Within optB86b-vdW, AgGaTe2 (P-4m2, tetragonal) is found to have a second-order elastic constant C44 of 19.88 GPa, a νH of 0.358, a polycrystalline longitudinal sound velocity of 3.310 km s⁻¹, a polycrystalline transverse sound velocity of 1.555 km s⁻¹ and a Debye characteristic temperature from elastic data of 166.3 K. Measurements on AgGaTe2 (I-42d) find a longitudinal speed of sound of 2.99 km/s. Measurements on AgGaTe2 (chalcopyrite, I-42d) find a Debye temperature of 212 K. CaPd4In2Sn (R-3m, rhombohedral) was studied in PET-OMat-S (machine-learned potential), where its second-order elastic constant C44 equals 14.57 GPa, its νH equals 0.383, its polycrystalline longitudinal sound velocity equals 3.656 km s⁻¹, its polycrystalline transverse sound velocity equals 1.592 km s⁻¹ and its Debye characteristic temperature from elastic data equals 200.4 K.